formula & space group & system & theory & remark & calculated energy band gap [eV] & experimental value \\
\hline
wurtzite AlAs & - & - & GW (G0W0@PBEsol) & - & 2.32 & AlAs (F-43m): band gap = 2.2 eV (298 K) \\
orthorhombic Cs$_{3}$Cl$_{2}$Br & Immm, #71 & -2.4% [100] uniaxial strain & HSE06 & - & 5.79 & - \\
orthorhombic ZnSiO$_{3}$ & Ibam, #72 & +2.4% [001] uniaxial strain & HSE06@PBE & - & 5.20 & - \\
rhombohedral ordered Cd$_{0.5}$Zn$_{0.5}$Se & R3m, #160 & - & HSE06@PBE & - & 1.44 & Cd0.5Zn0.5Se (alloy, F-43m): band gap = 2.1 eV (experimental value quoted from Adachi's 2009 compilation) \\
Ni2B & I4/mcm & +2% biaxial strain in the (110) plane, other dimensions held & LDA & - & 0.00 & unstrained Ni2B (I4/mcm): band gap = 0 eV (metallic, no gap) \\
YNbO4 & P-4m2 & at 6 GPa & GW (G0W0@PBE) & - & 2.74 & YNbO4 (C2/c) at ambient pressure: optical gap = 4.3 eV (luminescence excitation spectrum) \\
rhombohedral ScY$_{3}$O$_{6}$ & R3, #146 & (10-10)-plane biaxial strain: +1% & optB88-vdW & - & 4.66 & - \\
monoclinic ordered WS$_{1.5}$Se$_{0.5}$ & P2/m, #10 & - & PBE+D3(BJ) & - & 0.80 & - \\
TiMoN2 & Pmm2 & - & vdW-DF-cx & - & 0.00 & - \\
cubic Al$_{2}$BiLuO$_{6}$ & Fm-3m, #225 & at 9 GPa & PBE & - & 2.21 & - \\
trigonal TiSiC$_{2}$ & P3m1, #156 & (11-20)-plane biaxial strain: +1.6% & HSE06 & - & 1.71 & - \\
trigonal Sn$_{3}$STe$_{2}$ & P-3m1, #164 & - & r2SCAN & - & 0.00 & - \\
rhombohedral ZrAl$_{2}$CaO$_{6}$ & R32, #155 & at 3 GPa & PBE & - & 3.75 & - \\
monoclinic Ti$_{2}$WTa$_{4}$C$_{7}$ & Cm, #8 & - & r2SCAN+rVV10 & - & 0.00 & - \\
rhombohedral AlGaO$_{3}$ & R3, #146 & - & PBE & - & 3.97 & AlGaO3 (alloy, R-3c): band gap = 6.45 eV (film, XPS energy-loss onset) \\
trigonal GeBi$_{4}$Te$_{7}$ & P-3m1, #164 & (0001) plane strained biaxially by +3%, remaining dimensions unchanged & r2SCAN & - & 0.61 & unstrained GeBi4Te7 (P-3m1): band gap = 0.22 eV (0 K, intrinsic conductivity against temperature) \\
scheelite-type VYO$_{4}$ & - & - & HSE06 & - & 4.33 & VYO4 (I41/amd): optical gap = 4.0 eV (absorption edge, approximate) \\
cubic BaB$_{6}$ & Pm-3m, #221 & - & PBE+D3(BJ) & - & 0.00 & - \\
PtRu2GaAl2 & Cmmm & on the lattice of PtNi2GaAl2 & PBE & - & 0.00 & - \\
rhombohedral Al$_{2}$Ga$_{3}$Sb$_{3}$As$_{2}$ & R3m, #160 & - & r2SCAN & doubtful: so small a gap may close between the k-points & 0.04 & - \\
tetragonal Al$_{4}$CoRh$_{2}$Ru & P4mm, #99 & - & PBE & - & 0.00 & - \\
triclinic CdRbGeAs$_{2}$ & P-1, #2 & -1.2% [100] uniaxial strain & HSE06@PBE & - & 1.22 & - \\
monoclinic VTa$_{3}$O$_{10}$ & Pm, #6 & at 8 GPa & HSE06 & - & 1.88 & - \\
GaTlSSe & - & 2D form & PBEsol & - & 0.42 & - \\